Simulation summary

Crystal; Space group; System; Theory; Remark; Calculated band gap [eV]; experimental value
Ni3AlSn2; P4/mmm; at 2.5 GPa; HSE06; -; 0.0; -
C6H16O14; P-1; at 2 GPa; evGW0@r2SCAN; -; 8.3; -
Ge; P4_32_12; -; HSE06; -; 1.0; -
C2H8CdI2N4Te2; P2_1/c; -; HSE06+D3; -; 3.3; -
NaCuCdS2; P3m1; at 3 GPa; LDA; doubtful: the gap is so narrow that the bands may be crossed or inverted; 0.1; -
MgCdZn2Te4; I-4m2; -; sX-LDA; -; 0.0; -
MgHg5Te6; R32; -; TASK; doubtful: so small a gap may close between the k-points; 0.0; -
BaLuTe2F; P4/mmm; -; HSE06; -; 1.6; -
CsAlSe2; C2/c; on the lattice of CsGaSe2; HSE06; -; 3.7; -
In6AlPSb6; Imm2; in the Ga6AlPSb6 lattice; HISS; -; 0.7; -
Pd5AuCd2; I4/mmm; -; MVS; -; 0.0; -
chalcopyrite CuAlSe2; I-42d; -; M05; -; 3.4; band gap = 2.61 eV (diffuse reflectance)
Sc3Ga2Al3P8; Cmm2; -; PBEsol0; -; 2.3; -
InSb; Cmcm; (100) biaxial strain, ε = +2%; HSE06; -; 0.0; unstrained InSb (zincblende, F-43m): band gap = 0.17 eV (300 K)
C4H10O; P1; -; rVV10; -; 5.7; -
Mg2Zr2NiPdIn2; P-4m2; -; WC; -; 0.0; -
InSb4Te7; P-3m1; (0001) biaxial strain, ε = +1.6%; HSE06+D3(BJ); -; 0.0; -
Pb2BiTaO6; C2/m; -3% biaxial strain in the (100) plane; GLLB-SC; -; 3.6; -
C14H22Cl2Cu2N4O2; P-1; -; DD-RSH-CAM; -; 2.6; -
In4Sn3; R-3m; -; PBEsol; -; 0.0; -
Cu2ZnSnS4; Pmn21; -; LAK; -; 0.8; -
YCuSi; P6_3/mmc; -; rev-vdW-DF2; -; 0.0; -
1T-NbSe2; -; ε_[11-20] = -1.2%, uniaxial; N12-SX; -; 0.0; unstrained NbSe2 (P63/mmc): band gap = 0 eV (a metal, no gap)
InGaO3; P6_1; uniaxial [0001] strain of -3%, laterally clamped; HSE06; -; 3.7; unstrained InGaO3 (β-Ga2O3 type, C2/m): band gap = 3.3 eV (approximate)
Ca3Mn2FeO9; P3m1; on the lattice of Sr3Mn2FeO9; HSE06; -; 0.0; -
villiaumite (NaF); -; +1.6% (001) biaxial strain, out-of-plane dimension fixed; GW (G0W0 from LDA); -; 10.9; unstrained NaF (NaCl structure, Fm-3m): band gap = 11.6 eV
β-PbO; Pbcm; at 3 GPa; HSE06; -; 2.8; PbO (Pbcm) at ambient pressure: band gap = 2.7 eV (at an unstated temperature)
PbSnO3; R-3; -; HSE06; -; 4.0; PbSnO3 (Fd-3m): band gap = 2.8 eV (powder, UV-vis diffuse reflectance)
ScSb3Se6; R-3m; +1% biaxial strain in the (0001) plane; HSE06; doubtful; 0.4; -
C14H14Cl2N2OHg; P-1; on the lattice of C14H14Cl2N2OZn; HSE06+D3; -; 2.8; -
C5H5ClIN; P2_1/m; -; r2SCANh; -; 3.0; -
In4Ga2AlAs7; C2; +1.6% (001) biaxial strain, out-of-plane dimension fixed; HSE06; -; 0.7; -